Calculated properties

crystal; space group; system; method; result; expt.
Cs2MgPu2Se6; C2/m; -; r2SCAN+rVV10; mean atomic volume 33.6 A^3/atom; -
AgIn5Se4S4; P-42m; -; r2SCAN+rVV10; "avg. Bader vol. (Ag) 23.4 Å3; avg. Bader vol. (In) 19.9 Å3; avg. Bader vol. (Se) 32.8 Å3; avg. Bader vol. (S) 30.1 Å3"; -
LaTiP2; R-3m; -; DFT-r2SCAN; barycentre of the filled part of the P 3p band referenced to the Fermi energy -3.07 eV; -
EuPd2Sb2; P4/nmm; -; DFT-r2SCAN; "barycentre of the filled part of the Sb 5s band referenced to the Fermi energy -9.73 eV; per-atom electron population of the occupied Sb(5p) states 3.4; barycentre of the filled part of the Sb 5p band referenced to the Fermi energy -3.46 eV"; -
C16H10N4; P21/c; -; r2SCAN+rVV10; "per-atom electron population of the occupied C(2p) states 2.7; occupied C 2p band center relative to the valence band maximum -4.92 eV; per-atom electron population of the occupied H(1s) states 0.7; occupied H 1s band center relative to the valence band maximum -5.70 eV; per-atom electron population of the occupied N(2p) states 3.5; occupied N 2p band center relative to the valence band maximum -3.71 eV"; -
Zr6WIr5; Immm; -; DFT-r2SCAN; "average Bader charge of Zr 1.64 e; average Bader charge of W -0.95 e; average Bader charge of Ir -1.78 e"; -
millerite (NiS); R3m; -; DFT-HSE06; calculated band gap 0.00 eV; NiS (hexagonal NiAs-type, low-temperature phase, P63/mmc): band gap 0.15 eV (single crystal, optical reflectivity)
SrNiAl3; Pnma; -; DFT-r2SCAN; resistivity–mean free path product along the worst axis 30.6 ×10⁻¹⁶ Ω m²; -
BaPtCu2; R3m; -; DFT-r2SCAN; "avg. Bader vol. (Ba) 28.9 Å3; avg. Bader vol. (Pt) 26.0 Å3; avg. Bader vol. (Cu) 17.2 Å3"; -
Ba2CaIn2As4; C2/m; -; r2SCAN+rVV10; "principal EFG component Vzz at the Ba site -2.51 ×10²¹ V/m²; ηQ(Ba) 0.46; unsigned quadrupole coupling constant (QCC) of Ba 14.3 MHz; highest ν_NQR(Ba) 7.41 MHz; principal EFG component Vzz at the Ca site 4.09 ×10²¹ V/m²; ηQ(Ca) 0.06"; -
ScAg2Au; I-4m2; -; DFT-r2SCAN; formation energy from the elements -0.39 eV/atom; -
W3Mo3Al2; R32; -; DFT-r2SCAN; "reflectivity for light of wavelength 450 nm 56 %; reflectivity for light of wavelength 550 nm 58 %; reflectivity for light of wavelength 633 nm 58 %; reflectivity for light of wavelength 650 nm 58 %"; -
Sr2IrPtSn4; Amm2; 119Sn Mössbauer spectrum; DFT-r2SCAN; average Mössbauer isomer shift (IS) referenced to CaSnO3 or SnO2 1.96 mm/s; -
C9H13N5S2; P-1; -; r2SCAN+rVV10; "ΔE_hull 137 meV/atom; energy of cohesion 4.58 eV/atom; D_calc 1.55 g/cm3"; -
Ca2LaZn2Ge2; R-3m; -; r2SCAN+rVV10; "average Bader charge of Ca 0.92 e; average Bader charge of La 1.44 e; average Bader charge of Zn -0.37 e; average Bader charge of Ge -1.27 e"; -
NpPu4O10; I4/m; -; r2SCAN+U; "ΔE_hull 0.0 meV/atom; D_calc 11.49 g/cm3"; -